Simulation summary

## SrZn2N2 (P-3m1)
DFT (PBEsol) results
calculated band gap: 0.49 eV
lab value: band gap 1.6 eV (powder)

## monoclinic Zr6AlSb (C2/m)
SevenNet-l3i5 (machine-learned potential) results
volume: 22.0 Å³ per atom

## rhombohedral ordered In0.125Ga0.5Al0.375Sb (R3m), -1.2% biaxial strain in the (10-10) plane
DFT (PBEsol) results
volume: 29.1 Å³ per atom

## Ag2AuNbO4 (P-6m2)
DFT (PBE) results
density: 7.846 g/cm³
mean distance to the nearest neighbour: 2.099 Å
lattice constant a: 3.608 Å
lattice constant c: 10.70 Å
mean distance from the Ag site to its 3 nearest neighbours: 2.430 Å